Computed values

Calculations on an atomically thin sheet of tungsten zirconium sulfide WZrS₄ with DFT (LDA) yield a DOS within ~0.2 eV of E_F of 0.611 states/eV per atom.

Calculations on the titanium palladium nickel silicide TiPdNi₂Si₄ (space group #6) with DFT (PBEsol) yield a DOS within ~0.2 eV of E_F of 0.480 states/eV per atom.

Calculations on NiAg intermetallic (space group #65) with DFT (PBE) (remark: doubtful) yield a DOS within ~0.2 eV of E_F of 0.990 states/eV per atom and a spin polarisation in the vicinity of the Fermi level of -45.67 %.

Calculations on InPS₂ (space group #187) with SCAN yield a DOS within ~0.2 eV of E_F of 0.317 states/eV per atom and a Fermi-surface average of v_F of 6.295 10⁵ m/s.

With DFT (PBEsol), we obtain for VAu₄ intermetallic (space group #87) (+2.4% biaxial strain in the (110) plane) a DOS within ~0.2 eV of E_F of 0.942 states/eV per atom, a spin polarisation in the vicinity of the Fermi level of 69.27 %, a largest local magnetic moment (spin contribution) of 1.742 μ_B, an E(ε) − E(0) of 10.62 meV atom⁻¹ and a mean in-plane stress σ_∥ (positive = tensile) of 4.126 GPa. As measured, unstrained VAu4 (I4/m) has an ordered moment of 1 μB (for V, pulsed-field magnetization).

Calculations on the hafnium titanium tantalum silicide HfTi₂TaSi₄ (space group #47) (at 16 GPa) with DFT (r2SCAN) yield a DOS within ~0.2 eV of E_F of 0.470 states/eV per atom.

Calculations on the titanium platinum silicide Ti₃PtSi₄ (space group #6) (+1% biaxial strain in the (001) plane) with DFT (PBEsol) yield a DOS within ~0.2 eV of E_F of 0.656 states/eV per atom, an E(ε) − E(0) of 1.624 meV atom⁻¹ and a mean in-plane stress σ_∥ (positive = tensile) of 1.826 GPa.

With DFT (LDA), we obtain for CSi3 (space group P3m1) a DOS within ~0.2 eV of E_F of 0.239 states/eV per atom and a Fermi-surface average of v_F of 5.550 10⁵ m/s.

Calculations on FeB-type LaSi (space group Pnma) with DFT (r2SCAN) yield a DOS within ~0.2 eV of E_F of 0.828 states/eV per atom.

With DFT (PBE), we obtain for C54 titanium disilicide (space group #70) a DOS within ~0.2 eV of E_F of 0.362 states/eV per atom.

With DFT (LDA), we obtain for Hf₂AuAl₃ intermetallic (space group #166) (+1.2% biaxial strain in the (11-20) plane) a DOS within ~0.2 eV of E_F of 0.692 states/eV per atom, an E(ε) − E(0) of 4.550 meV atom⁻¹ and a mean in-plane stress σ_∥ (positive = tensile) of 3.599 GPa.

With rSCAN, we obtain for Ni₆BSi₂ (space group #189) a DOS within ~0.2 eV of E_F of 0.420 states/eV per atom.

Calculations on CaNiGeH (space group #129) (+0.5% biaxial strain in the (100) plane) with DFT (r2SCAN) yield a DOS within ~0.2 eV of E_F of 0.333 states/eV per atom.

With DFT (PBEsol), we obtain for the barium copper zirconium oxide BaCuZrO₄ (space group #107) (at 4 GPa) (remark: doubtful) a DOS within ~0.2 eV of E_F of 0.100 states/eV per atom.

Calculations on the zirconium titanium silicide ZrTiSi₂ (space group #47) (at 12 GPa) with DFT (PBE) yield a DOS within ~0.2 eV of E_F of 0.481 states/eV per atom and a Fermi-surface average of v_F of 5.194 10⁵ m/s.

With DFT (LDA), we obtain for Sn₂SiGe₃ (space group #44) (-1% biaxial strain in the (001) plane) a DOS within ~0.2 eV of E_F of 0.029 states/eV per atom, an E(ε) − E(0) of 1.838 meV atom⁻¹ and a mean in-plane stress σ_∥ (positive = tensile) of -1.196 GPa.

With DFT (LDA), we obtain for Bi2RuFeO6 (space group Pmm2) (remark: doubtful) a DOS within ~0.2 eV of E_F of 0.427 states/eV per atom, a spin polarisation in the vicinity of the Fermi level of -56.43 % and a largest local magnetic moment (spin contribution) of 3.473 μ_B.

With DFT (PBE), we obtain for the cadmium tin telluride CdSnTe₃ (space group #160) (+4.5% uniaxial strain along [1-100]) a DOS within ~0.2 eV of E_F of 0.588 states/eV per atom, an E(ε) − E(0) of 6.750 meV atom⁻¹ and a uniaxial stress (tension positive) of 1.588 GPa.

Calculations on Mg2TlAl (space group F-43m) with PBEsol+D3(BJ)-ATM yield a DOS within ~0.2 eV of E_F of 0.418 states/eV per atom.

With r2SCAN+rVV10, we obtain for CoFe intermetallic (space group #65) a DOS within ~0.2 eV of E_F of 0.716 states/eV per atom, a spin polarisation in the vicinity of the Fermi level of -63.91 % and a largest local magnetic moment (spin contribution) of 2.754 μ_B. In experiments on CoFe (ordered CsCl type, Pm-3m), the ordered moment is 3.05 μB (for Fe, approximate).

Calculations on HfSi₄CGe₄ (space group #160) (at 5 GPa) with AM05 yield a DOS within ~0.2 eV of E_F of 0.393 states/eV per atom.

With DFT (LDA), we obtain for WMoO₂S₂ (space group #187) (at 2 GPa) a DOS within ~0.2 eV of E_F of 0.123 states/eV per atom.

With LDA (VWN), we obtain for PbGeMo₂Te₆ (space group #146) a DOS within ~0.2 eV of E_F of 0.587 states/eV per atom, a spin polarisation in the vicinity of the Fermi level of 55.88 % and a largest local magnetic moment (spin contribution) of 1.587 μ_B.

With DFT (PBEsol), we obtain for the yttrium gallium nitride YGa₃N₄ (space group #47) (remark: doubtful) a DOS within ~0.2 eV of E_F of 0.065 states/eV per atom.